Simulation summary

Ni2RhCr (space group I-4m2, no. 119) by PBEsol → volume 11.5 Å³/atom
Ag3AsS4 (space group Pmn21, no. 31), at 1.5 GPa by HSE06 → volume 22.3 Å³/atom; vs observed: Ag3AsS4 (Pmn21) at ambient pressure: volume 22.33 Å³/atom (diffraction)
SnHfO4 (space group P-4m2, no. 115) by SevenNet-l3i5 (machine-learned potential) → volume 11.7 Å³/atom
Ni5Pd2Co5 (space group C2/m, no. 12), -2% biaxial strain in the (010) plane by PBEsol → net moment 1.03 μB/atom
B27 TiSi, +3% shear strain between [010] and [001] by PET-OMAD-S (machine-learned potential) → energy relative to the unstrained cell 3.533 meV/atom, shear stress 2.605 GPa
Al3Fe5 (space group Im-3m, no. 229) by r²SCAN → density of states within about 0.2 eV of the Fermi level 0.772 states/eV per atom, spin polarisation near the Fermi level -50.67 %, largest spin moment on one atom 2.780 μB
Al6Ag2NiMo (space group Amm2, no. 38), at 6 GPa by BEEF-vdW → density of states within about 0.2 eV of the Fermi level 0.315 states/eV per atom
RuRh6Cr (space group P4/mmm, no. 123) by SevenNet-l3i5 (machine-learned potential) → lowest optical phonon at the zone centre (negative if imaginary) 98.26 cm⁻¹
BiGaIr2Nb2 (space group I-42d, no. 122) by r²SCAN (remark: doubtful) → mean electron mass 0.28 m_e
Ga2Pt2ScIn (space group P-3m1, no. 164), at 5 GPa by PBEsol → density of states within about 0.2 eV of the Fermi level 0.432 states/eV per atom
Ni2PdSi2 (space group I4/mmm, no. 139) by r²SCAN → density of states within about 0.2 eV of the Fermi level 0.585 states/eV per atom
TiIr5 (space group F-43m), on the lattice of TiCo5 by r²SCAN → mean distance to the nearest neighbour 2.451 Å, mean distance from the Ir site to its first shell of neighbours 2.494 Å
Co9MoTa2 (space group R3m, no. 160) by PBEsol → energy of formation -0.22 eV/atom
ZrHfMg2N4 (space group P2/m, no. 10), -1% biaxial strain in the (001) plane by MGGAC (remark: doubtful) → mean electron mass 0.38 m_e
GaCdTiMg (space group Pmmm, no. 47) by LDA+SOC → density of states within about 0.2 eV of the Fermi level 0.487 states/eV per atom, mean Fermi velocity 4.151 10⁵ m/s
GaLiLa (space group P63/mmc, no. 194) by MVS → density of states within about 0.2 eV of the Fermi level 0.782 states/eV per atom